According to MS0, Ti4CO (P2/m) has a volume of 12.6 Å³/atom.

According to SG4, La2ScRhZn2 (I4/mmm, No. 139) has a volume of 21.9 Å³/atom.

According to WC, CaPb2SnTe4 (P2/m) (-1.2% uniaxial strain along [001]) has a volume of 32.3 Å³/atom.

At the PET-OMat-S (machine-learned potential) level, MoO3 (P6_3, No. 173) (+2.4% biaxial strain in the (10-10) plane) shows a volume of 13.0 Å³/atom. In the lab, unstrained MoO3 (Pnma) shows a volume of 12.69 Å³/atom (diffraction).

According to r2SCAN+SOC, Sc3InYN5 (Imm2, No. 44) has a volume of 12.3 Å³/atom.

According to GGA-PBEsol, Al (P6/mmm, No. 191) has a volume of 16.8 Å³/atom. In experiments on Al (Fm-3m), the volume is 16.60 Å³/atom (diffraction).

At the HSE level, In4GaP4As (I-4m2, No. 119) (at 1 GPa) shows a volume of 24.7 Å³/atom.

At the LDA+U level, TiSiO4 (I-4) shows a volume of 20.6 Å³/atom.

According to r²SCAN, In2S2Se (Imm2) has a volume of 27.8 Å³/atom.

According to GGA-PBEsol, half-Heusler YNiSb (-3.6% biaxial strain in the (001) plane) has a volume of 19.5 Å³/atom. As measured, unstrained YNiSb (F-43m) has a volume of 20.96 Å³/atom (diffraction).

At the HSE level, TiNbSiGe (Pmm2) (remark: doubtful) shows a volume of 15.7 Å³/atom.

At the SevenNet-l3i5 (machine-learned potential) level, BaRuF6 (R-3m, No. 166) shows a volume of 15.3 Å³/atom.

At the PET-OMAD-S+D3(BJ) (machine-learned potential) level, KLi2P (Pmmn, No. 59) shows a volume of 19.6 Å³/atom.

At the PET-OMat-S (machine-learned potential) level, InB3N4 (P-43m, No. 215) shows a volume of 8.2 Å³/atom.

According to PET-MAD-S 1.6 (machine-learned potential), KNaMg2Bi2 (P4mm) has a volume of 31.3 Å³/atom.

At the GGA-PBEsol level, ZnN2 (P6/mmm, No. 191) shows a volume of 12.9 Å³/atom.

According to GFN1-xTB (tight binding), BN (P-6m2, No. 187) (at 1.5 GPa) has a volume of 8.5 Å³/atom. When BN (F-43m) at ambient pressure is measured, the volume is 5.91 Å³/atom (diffraction).

According to r2SCAN+SOC, Ta2Pb (I4/mmm, No. 139) has a volume of 19.7 Å³/atom.

According to PET-MAD-S 1.6 (machine-learned potential), NbMo3 (Immm, No. 71) has a volume of 16.3 Å³/atom.

At the r²SCAN level, W2TaAl (P42/mmc) shows a volume of 15.9 Å³/atom.

At the GGA-PBEsol level, A15 V3Ir (-3% uniaxial strain along [001]) shows a volume of 13.0 Å³/atom. In the lab, unstrained V3Ir (Pm-3n) shows a volume of 13.70 Å³/atom (diffraction).

At the MACE-MPA-0+D3(BJ) (machine-learned potential) level, PbCd3Se3Te (Pmm2, No. 25) (-1.5% biaxial strain in the (010) plane) shows a volume of 32.8 Å³/atom.

At the r²SCAN level, AgAl (P4_2/mmc, No. 131) shows a volume of 16.4 Å³/atom. As measured, AgAl (R-3m) has a volume of 17.18 Å³/atom (diffraction).

At the LDA level, Ba2La2O2Se3 (C2/m, No. 12) shows a volume of 26.0 Å³/atom.